Formula & Space group & Case & Functional & Result & expt. \\
\hline
Cd2Hg2ZnTe5 & Cm, monoclinic & - & revPBE0 & calculated minimum vertical band gap 1.478 eV & - \\
AgAuCuSbS4 & P222 & - & MGGAC & calculated minimum vertical band gap 0.848 eV & - \\
CaCu2O4 & I41/a & on the lattice of SrCu2O4 & r2SCAN0 & calculated minimum vertical band gap 2.954 eV & - \\
Se2Br & C2/m, monoclinic & cell parameters taken from Se2Cl & LDA & calculated minimum vertical band gap 0.671 eV & - \\
paraelectric barium monoaluminate & - & strained +5.4% in shear between [1-100] and [0001] & DD-PBE0 & calculated minimum vertical band gap 7.559 eV & BaAl2O4 (P63): optical gap 6.5 eV (roughly, at 10 K, by ultraviolet excitation spectroscopy, on a powder) \\
sulfuric anhydride (SO3) & P21/c, monoclinic & (001)-plane biaxial strain: +2.25%, cell clamped out of plane & r2SCAN+D3(BJ) & calculated minimum vertical band gap 6.186 eV & - \\
K2CuAuO4 & Amm2 & on the lattice of Rb2CuAuO4 & HSE06 & calculated minimum vertical band gap 2.736 eV & - \\
rutile stannic oxide & P42/mnm, tetragonal & biaxially strained by -0.75% in the (100) plane & HSE06 & calculated minimum vertical band gap 3.021 eV; ΔE vs. the undeformed cell 1.283 meV/atom; average in-plane stress (tensile positive) -2.288 GPa & unstrained SnO2 (P42/mnm): band gap 3.6 eV (300 K, optical) \\
CsNaSeF6 & P312, trigonal & - & r2SCAN0 & calculated minimum vertical band gap 6.852 eV & - \\
BaSrAuBi & F-43m, cubic & - & M06-2X & calculated minimum vertical band gap 2.918 eV & - \\
MgAl2GeN4 & Pm, monoclinic & - & HSE06 & calculated minimum vertical band gap 3.686 eV & - \\
Rb2TlInBr4 & P2/m, monoclinic & - & HSE06 & calculated minimum vertical band gap 3.584 eV & - \\
BeMg3Se4 & I-42m, tetragonal & - & SCAN0 & calculated minimum vertical band gap 4.858 eV & - \\
alpha-SnS & Pnma & at 1.5 GPa & WC & calculated minimum vertical band gap 0.915 eV & SnS (orthorhombic alpha, Pnma) at ambient pressure: smallest direct gap 1.5 eV \\
Sr2Cu2ZrSe5 & C2/m & - & HLE16 & calculated minimum vertical band gap 0.501 eV & - \\
Cs3Au3P2 & R-3m, rhombohedral & uniaxially strained by +2.25% along [11-20], zero transverse strain & DD-PBE0 & calculated minimum vertical band gap 2.046 eV & - \\